PBE gives BCr5Si3 (space group P6_3/mcm, No. 193) a volume per atom of 11.1 Å^3/atom.
PBE predicts that Ti2VB2 (space group P4/mbm) has a volume per atom of 11.2 Å^3/atom.
r²SCAN+U gives INa2NiO6 (space group C2, No. 5) a volume per atom of 12.2 Å^3/atom.
r2SCAN gives Fe2SiTi (space group P4/mmm, No. 123) a volume per atom of 11.3 Å^3/atom.
When BaGe2 (I41/amd) is measured, the volume is 27.93 Å³/atom (diffraction). r2SCAN gives BaGe2 (space group Imma, No. 74) a volume per atom of 28.4 Å^3/atom.
PBE gives Mn2Si2Sr (space group I4/mmm, No. 139) a volume per atom of 17.8 Å^3/atom.
PBE predicts that AgAuF2O (space group Pnma, No. 62) has a volume per atom of 16.6 Å^3/atom.
PBE gives AlPd5Sm (space group P4/mmm, No. 123) a volume per atom of 17.5 Å^3/atom.
HSEsol gives PRbZn (space group P6_3/mmc, No. 194) a volume per atom of 25.6 Å^3/atom.
HSE06 predicts that LaN3Zn3 (space group P6_3/mmc, No. 194) has a volume per atom of 13.4 Å^3/atom.
r2SCAN predicts that CuF4Pd (space group C2/m, No. 12) has a volume per atom of 12.8 Å^3/atom.
r2SCAN predicts that Mn2CoSb (space group F-43m) has a volume per atom of 14.4 Å^3/atom.